Formula, Space group, System, Functional, Result, experiment
CGeSi2, Pmn2_1, -2.25% biaxial strain in the (001) plane, PET-OMAD-S (machine-learned potential), strain energy Es 10.21 meV/atom; average in-plane stress (tensile positive) -5.079 GPa, -
AuCrFePt, Pmm2, -, rSCAN, computed electronic band gap 0.00 eV, -
wurtzite GaN, P63mc, -, GFN1-xTB (tight binding), mean atomic volume 13.0 Å³/atom, volume 11.52 Å³/atom (diffraction)
α-gallium oxide, -, -, HSE06@PBE, computed electronic band gap 4.41 eV, "band gap 5.1 eV (α, corundum)"
Cu3Ge2Ni3, R3m, at 3 GPa, PBEsol, N(E) within ~0.2 eV of EF 0.457 states/eV per atom, -
ZrTiNbN3, P3m1, -, MACE-MPA-0 (machine-learned potential), mean atomic volume 10.9 Å³/atom, -
LaPd, Cmcm, -, r²SCAN, mean atomic volume 25.6 Å³/atom, -
Al2Hf3PtTi3, Amm2, -, MACE-MPA-0 (machine-learned potential), softest optical mode frequency at q = 0 (negative if unstable) 69.82 cm^-1, -
Ga5P3As2, Cm, -, PET-OMat-S (machine-learned potential), incompressibility 68 GPa, -
Ag4CuIn2Pd, Pmm2, -, PBE, mean atomic volume 17.7 Å³/atom, -
CuNiTi2, P2_1/m, -, r²SCAN, mean atomic volume 13.7 Å³/atom, -
AgCo, P-6m2, -, PBEsol, magnetic moment 0.85 μB/atom, -